Calculated properties

crystal; symmetry; case; expt.; functional; atomic volume [Å3/atom]
molybdenum arsenide (Mo₂As₃); C2/m; -; -; r2SCAN meta-GGA; 17
cadmium zinc chloride (Cd₃Zn₂Cl₁₀); R-3m; -; -; r2SCAN meta-GGA; 30
VNb₂SiN; Cmcm; -; -; r2SCAN meta-GGA; 13
YCuGe; P63/mmc; -; -; r2SCAN meta-GGA; 19
YPdCu4; F-43m; -; -; r2SCAN meta-GGA; 14
LaRuSi; P4/nmm; -; volume = 20.92 Å³/atom (diffraction); r2SCAN meta-GGA; 22
lead palladium iodide (Pb₇PdI₁₆); P-1; spin-restricted; -; rev-vdW-DF2; 42
LaTeI; P2₁/c; -; -; r2SCAN meta-GGA; 40
SnGeO₂; Pc; -; -; vdW-DF3-opt2; 18
intermetallic IrGaSn; F-43m; -; -; r2SCAN meta-GGA; 19
BaZrF₆ (barium hexafluorozirconate); R-3; -; BaZrF6 (Cmme): volume = 15.02 Å³/atom (293 K, diffraction); r2SCAN meta-GGA; 15
hexagonal lithium iodate; -; -; volume = 13.44 Å³/atom (diffraction); r²SCAN+rVV10; 13
Pr₂SiO₄CN₂; P-1; -; -; r2SCAN meta-GGA; 14
Ag₃Cs₂Te₂F; C2/m; -; -; r²SCAN+rVV10; 29
gadolinium tin iodide (Gd₂SnI₂); P-3m1; -; -; r²SCAN+rVV10; 36
barium manganese iron oxide (Ba₂MnFeO₆); Amm2; -; -; r²SCAN+U; 13
rubidium nickel selenide (RbNi₂Se₂); I4/mmm; -; -; DFT (PBE); 22
monoclinic Na₃Sc₂P₃O₁₂; C2/c; -; Na3Sc2P3O12 (Cc): volume = 13.03 Å³/atom (diffraction); r2SCAN meta-GGA; 13
LiZn(CO₃)(OH); Pmn2₁; -; -; r2SCAN meta-GGA; 10
scheelite-type PWO; -; -; volume = 15.04 Å³/atom (290 K, diffraction); r²SCAN+rVV10; 15
yttrium copper phosphide (YCu₃P₂); P-3m1; -; -; r2SCAN meta-GGA; 15
intermetallic HfPd₂Ag; I4/mmm; -; -; r2SCAN meta-GGA; 16
NpSbO; P4/nmm; -; -; r2SCAN meta-GGA; 22
barium ruthenium antimonide (BaRu₂Sb₂); I4/mmm; -; -; r²SCAN+rVV10; 24